Calculations on rock-salt magnesium oxide (ISPIN = 1) with r2SCAN+U+rVV10 yield a volume per atom of 9.2 Å^3/atom. As measured, MgO (Fm-3m) has a volume of 9.34 Å³/atom (diffraction). With DFT-r2SCAN, we obtain for Co2MnB4 in Immm a volume per atom of 7.7 Å^3/atom. With DFT-r2SCAN, we obtain for Ta5ZrC2 in P21/m a volume per atom of 15.5 Å^3/atom. Calculations on TiMg3Se5 in P21/m with r2SCAN+rVV10 yield a volume per atom of 21.3 Å^3/atom. Calculations on Rh3Sc3SiS2 in P-62m with DFT-r2SCAN yield a volume per atom of 15.1 Å^3/atom. Calculations on MnMgCsSb2 in P42/mmc with DFT-r2SCAN yield a volume per atom of 33.5 Å^3/atom. Calculations on NbHfLaO5 in Pbca with DFT-r2SCAN yield a volume per atom of 13.0 Å^3/atom. With r2SCAN+rVV10, we obtain for Mn3CdS4 in P3m1 a volume per atom of 22.1 Å^3/atom. Calculations on MoNbAs2 in P21/m with DFT-r2SCAN yield a volume per atom of 17.2 Å^3/atom. With DFT-r2SCAN, we obtain for Ti3Nb2Mn5 in R-3m a volume per atom of 15.0 Å^3/atom. With r2SCAN+U, we obtain for VTiO3 in R3c a volume per atom of 10.4 Å^3/atom. Calculations on AgMn3 in Cmcm with DFT-r2SCAN yield a volume per atom of 15.8 Å^3/atom. Calculations on MoMn2ZnO6 in R3 with r2SCAN+U+rVV10 yield a volume per atom of 11.1 Å^3/atom. With r2SCAN+U, we obtain for TaFeAcSrO6 in P-1 a volume per atom of 13.3 Å^3/atom. Calculations on HfMnBi2S6 in P21/c with r2SCAN+rVV10 yield a volume per atom of 22.9 Å^3/atom. Calculations on InFeO3 in Pna21 with DFT-r2SCAN yield a volume per atom of 12.1 Å^3/atom. When InFeO3 (P63/mmc) is measured, the volume is 11.67 Å³/atom (296 K, diffraction). Calculations on WCu3As4 in Cmc21 with r2SCAN+rVV10 yield a volume per atom of 15.6 Å^3/atom. With DFT-r2SCAN, we obtain for bertrandite Be4Si2O9H2 a volume per atom of 8.9 Å^3/atom. Experimentally, Be4Si2O9H2 (Cmc21) has a volume of 8.94 Å³/atom (diffraction). With DFT-r2SCAN, we obtain for CoTa3B4 in Amm2 a volume per atom of 10.3 Å^3/atom. Calculations on Ni4Fe3 in I4/mmm with DFT-r2SCAN yield a volume per atom of 11.2 Å^3/atom. Calculations on Ti3S4F in P63/mmc with r2SCAN+rVV10 yield a volume per atom of 18.0 Å^3/atom. Calculations on MoTiCrAuO6 in Pmmm with r2SCAN+U yield a volume per atom of 12.9 Å^3/atom. Calculations on TaSc2FeS6 in F222 with r2SCAN+rVV10 yield a volume per atom of 19.6 Å^3/atom. With DFT-r2SCAN, we obtain for hexagonal GaMn3 a volume per atom of 14.5 Å^3/atom.